Computed values

r2SCAN+U run on spinel MgCr2O4 finished: mean free path at which the normalized cumulative κ_ph reaches 0.5 at 300 K in r²SCAN+U BTE calculations = 249.6 nm, four-phonon scattering fraction for heat-carrying modes at 300 K from the Boltzmann transport equation with r2SCAN+U = 3.2 %, increase in κ_L for isotopically pure versus natural material at 300 K in r2SCAN+U = 1.92 %
DFT-HSE06 run on AgGaSeS (space group Cc) finished: calculated lowest direct bandgap = 1.80 eV; vs observed: AgGaSeS (alloy, I-42d): band gap 2.33 eV (nanostructure, UV-vis absorption edge extrapolation)